{"compound": "fluorite-type LaH2", "space_group": "Fm-3m", "method": "GGA-PBEsol", "V/N [A^3/atom]": 14.6, "experimental value": "volume 15.17 Å³/atom (diffraction)"}
{"compound": "PbCdSe2", "space_group": "R-3m, no. 166", "method": "LDA", "V/N [A^3/atom]": 24.3}
{"compound": "gamma titanium aluminide", "method": "r²SCAN", "V/N [A^3/atom]": 16.1}
{"compound": "CsCl-type MgSc", "method": "GGA-PBEsol", "V/N [A^3/atom]": 22.6}
{"compound": "LaCu2", "space_group": "P6/mmm, no. 191", "method": "PW91", "V/N [A^3/atom]": 20.8, "experimental value": "volume 20.81 Å³/atom (diffraction)"}
{"compound": "Ti2CuAl", "space_group": "I4/mmm", "method": "GGA-PBEsol", "V/N [A^3/atom]": 14.7}
{"compound": "face-centered cubic gold", "system": "at p = 4.5 GPa", "method": "GGA-PBE", "V/N [A^3/atom]": 17.4, "experimental value": "Au (Fm-3m) at ambient pressure: volume 16.88 Å³/atom (293 K, diffraction)"}
{"compound": "B1 niobium carbide", "system": "+0.8% (111) biaxial strain", "method": "GGA-PBEsol", "V/N [A^3/atom]": 11.1, "experimental value": "unstrained NbC (Fm-3m): volume 11.16 Å³/atom (diffraction)"}
{"compound": "Ruddlesden-Popper Sr2TiO4", "space_group": "I4/mmm", "system": "-3% biaxial strain in the (001) plane", "method": "WC", "V/N [A^3/atom]": 12.9, "experimental value": "unstrained Sr2TiO4 (I4/mmm): volume 13.58 Å³/atom (diffraction)"}
{"compound": "γ-molybdenum monocarbide", "space_group": "P-6m2, no. 187", "method": "LAK", "V/N [A^3/atom]": 10.6}
{"compound": "InGaN2", "space_group": "P3m1", "method": "PET-MAD-S 1.6 (machine-learned potential)", "V/N [A^3/atom]": 13.4}
{"compound": "Ti3Ni2", "space_group": "P-3m1, no. 164", "method": "r²SCAN", "remark": "doubtful", "V/N [A^3/atom]": 15.2}